Calculated properties

La2GeCl2 (space group P-3m1) by r2SCAN+rVV10 => volume per atom 28.8 Å^3/atom
Cs2Cr3TiO12 (space group R32) by r2SCAN meta-GGA => volume per atom 16.2 Å^3/atom
Li4CoCr3O8 (space group P2/m) by r2SCAN+U => volume per atom 8.5 Å^3/atom
LaMnAgGe2 (space group I-4m2) by r2SCAN meta-GGA => volume per atom 20.4 Å^3/atom
LaRu2As2 (space group I4/mmm), NM calculation by r2SCAN meta-GGA => volume per atom 19.1 Å^3/atom
β-Ag2Te (space group P21/c) by DFT (PBE) => volume per atom 23.5 Å^3/atom [measured: volume = 22.56 Å³/atom (297 K, diffraction)]
ZrI3 (space group C2/m) by r2SCAN+D4 => volume per atom 38.5 Å^3/atom [measured: ZrI3 (P63/mcm): volume = 37.78 Å³/atom (diffraction)]
MnAg5O2 (space group R-3m) by r2SCAN meta-GGA => volume per atom 14.7 Å^3/atom
FeNi3 (space group P63/mmc) by r2SCAN meta-GGA => volume per atom 10.8 Å^3/atom [measured: FeNi3 (Pm-3m): volume = 11.14 Å³/atom (diffraction)]
La2LuO4Cl (space group P4/mmm) by r2SCANh => volume per atom 17.9 Å^3/atom
Sc3Ni3GaSi2 (space group P-62m) by r2SCAN meta-GGA => volume per atom 14.9 Å^3/atom
LiMnF4 (space group C2/m) by r2SCAN+rVV10 => volume per atom 10.6 Å^3/atom
SnIrO4 (space group I41md) by r2SCAN meta-GGA => volume per atom 11.4 Å^3/atom
Fe2Hf5O13 (space group Cm) by DFT (PBE) => volume per atom 13.8 Å^3/atom
Ti3Ag2 (space group I4/mmm) by r2SCAN meta-GGA => volume per atom 17.1 Å^3/atom
Zr4AsTe3 (space group P-6m2) by r2SCAN meta-GGA => volume per atom 23.4 Å^3/atom